DFT results

Compound	Symmetry	Functional	Theoretical direct band gap [eV]	measured
Ga2TeSe	P3m1	rev-vdW-DF2	0.240	GaTe0.5Se0.5 (alloy, monoclinic, C2/m): band gap = 1.8 eV (nanostructure, photoluminescence)